{"formula": "Pd5Ni7", "sg": "Cmmm", "xc": "MACE-MPA-0 (machine-learned potential)", "formation enthalpy [eV/atom]": 0.0}
{"formula": "VGdO4", "sg": "P2/c", "case": "with the lattice vectors of GdTaO4", "xc": "HSE12s", "total magnetic moment per atom [μB/atom]": 1.2}
{"formula": "V5Ta4", "sg": "P-3m1", "case": "with the lattice vectors of Ta4Nb5", "xc": "SevenNet-0 (machine-learned potential)", "C44 [GPa]": 23.92, "ν (Hill average)": 0.393, "longitudinal wave velocity of the polycrystalline aggregate [km s⁻¹]": 3.438, "transverse sound velocity vt of the polycrystalline aggregate [km s⁻¹]": 1.441, "Debye temperature from elastic constants [K]": 184.2}
{"formula": "Cu4Ag3Rh", "sg": "I4/mmm", "xc": "MACE-MPA-0 (machine-learned potential)", "lowest Γ-point phonon frequency excluding acoustic modes (imaginary reported as negative) [1/cm]": 91.32}
{"formula": "CO2 phase III", "case": "+1.5% (010) biaxial strain", "xc": "rVV10", "lowest Γ-point phonon frequency excluding acoustic modes (imaginary reported as negative) [1/cm]": 49.46}
{"formula": "Hf2Ge", "sg": "I4/mcm", "case": "-3% axial strain in the [110] direction", "xc": "vdW-DF3-opt1", "remark": "doubtful", "density of states within about 0.2 eV of the Fermi energy [states/eV per atom]": 0.408}
{"formula": "Ga2Mg2O2Se3", "sg": "P-3m1", "xc": "rev-vdW-DF2", "C44 [GPa]": 13.11, "ν (Hill average)": 0.301}
{"formula": "Cr2Te3", "sg": "R-3", "xc": "r²SCAN", "formation enthalpy [eV/atom]": -0.5}
{"formula": "TiGa4O8", "sg": "C2/m", "xc": "r²SCAN", "harmonic average of the effective mass of holes over crystal directions [m_0]": 3.166}
{"formula": "C2H6Mg", "sg": "P21/c", "case": "on the lattice of C2H6Zn", "xc": "r2SCAN+D3(BJ)", "mean nearest-neighbour distance [Å]": 1.211, "average distance from the Mg site to its 2 nearest neighbors [Å]": 2.143}
{"formula": "Zn5ZrSc4", "sg": "P4/mmm", "xc": "PBEsol", "volume [Å3/atom]": 18}
{"formula": "hexagonal WO3", "sg": "P6/mmm", "xc": "HSE06", "theoretical bandgap [eV]": 1.7, "experimental value": "WO3 (hexagonal, P6/mmm): band gap 2.74 eV (nanostructure, UV-vis diffuse reflectance)"}